In the lab, Ag (P63/mmc) shows a = 2.93, c = 4.79 Å (diffraction). In the lab, Ag (cubic close-packed, Fm-3m) shows a density of 10.5 g/cm³. Within DFT (PBE), hcp Ag (P63/mmc) is found to have a unit-cell edge length a of 2.916 Å, a cell parameter along the c axis of 4.845 Å, a mass density of 10.04 g/cm³ and a mean nearest-neighbour (NN) spacing of 2.916 Å.

Within PET-OMAD-S (machine-learned potential), NbSiC₂ (No. 156) (ordered, space group P3m1, 12% unlike pairs) is found to have a ΔE relative to the P63mc configuration of -117.6 meV per atom.

Within DFT (PBE), Si₂CGe (No. 156) is found to have a DOS within ~0.2 eV of EF of 0.174 states/eV per atom.

Na₂PdC₂ (No. 164) (at 5 GPa) was studied in rSCAN, where its hole eff. mass (directional harmonic avg.) equals 1.595 m_e.

Ba₂Eu₃Si₇ (No. 189) was studied in PBE+U, where its unit-cell edge length a equals 9.341 Å and its cell parameter along the c axis equals 4.116 Å.

cubic GaSb was studied in DFT (PBEsol), where its average volume per atom equals 28.6 A^3/atom.

Al₄P₂AsSb (No. 25) (+1% axial strain in the [010] direction) was studied in DFT (PBEsol), where its average volume per atom equals 23.2 A^3/atom.

TiSn₂S₅Se (No. 156) (+2.25% axial strain in the [0001] direction) was studied in PBE+D3(BJ), where its E_strain equals 0.622 meV per atom and its uniaxial stress (tension positive) equals 0.658 GPa.

Within HSE06+D3(BJ), BaCaTi₂O₆ (No. 123) is found to have a calculated minimum vertical band gap of 3.479 eV.

Within PET-OMat-S (machine-learned potential), SnSi₃CGe₃ (No. 6) is found to have an average volume per atom of 20.2 A^3/atom.

HfVO4 (P-4m2) was studied in revTPSS, where its calculated band gap Eg equals 0.00 eV.

GaBSb₂ (No. 160) was studied in DFT (PBEsol) (remark: doubtful: it includes the strain energy of another functional's geometry), where its formation energy per atom equals 0.30 eV/atom.